1. F6LiMg2Na (No. 38): PET-MAD-S 1.6 (machine-learned potential) highest zone-centre vibration of the computed cell 508.7 cm⁻¹
2. Fe3Co2Pt (P2/m): DFT (PBE) net magnetic moment 2.06 μB per atom
3. zinc blende Sn0.5Ge0.5: WC density of states within about 0.4 eV of the Fermi level 0.078 states/eV per atom
4. AlAsGa2Sb2(1 0 0) slab (No. 44), 8.5 Å film: DFT (PBE) (remark: doubtful: it includes the strain energy of another functional's geometry) surface energy 0.50 J/m²
5. BiSb3Se2Te4, sheet: DFT (PBE) lattice constant a 4.257 Å, lattice constant b 7.382 Å, height between the outermost atoms 7.353 Å
6. rock salt HfN(0 0 1) slab, 13.6 Å film: SevenNet-l3i5 (machine-learned potential) surface energy 1.40 J/m²
7. ordered ZnSe0.5S0.5 (No. 115): DFT-LDA highest zone-centre vibration of the computed cell 312.5 cm⁻¹, energy of mixing from ZnS and ZnSe in the F-43m structure 10.25 meV/atom
8. beta-H2NiO2, Cr_{Ni} defect, 1 in 9: LDA+U (remark: doubtful: the moment doesn't fit the electron count, so bands are partly filled on this k-mesh) net spin moment of the cell 18.9 μB, largest spin moment on one atom 3.170 μB
9. CoFe2Pd (No. 123): WC density of states within about 0.2 eV of the Fermi level 0.681 states/eV per atom, mean Fermi velocity 3.413 10⁵ m/s, spin polarisation near the Fermi level -55.33 %, largest spin moment on one atom 2.904 μB
10. 2H-WS2 (P63/mmc), sheet, 5 layers: DFT-LDA ionization potential 5.28 eV [measured: WS2 (R3m): ionisation energy 5.74 eV (film, 1 layer)]
11. chalcopyrite InLiS2: HSE06@PBE calculated widest gap near the Fermi level 3.181 eV, calculated gap between filled and empty levels 3.181 eV [measured: InLiS2 (orthorhombic, Pna21): band gap 3.57 eV (direct)]
12. As2GaIn3Sb2 (No. 6), Se_{As} defect (5-fold site), 1 in 8: DFT (PBEsol) lattice constant a 6.204 Å, lattice constant b 5.649 Å, lattice constant c 6.232 Å, mean distance from the doped site to its 5 nearest neighbours 2.879 Å, change in volume per atom 0.419 %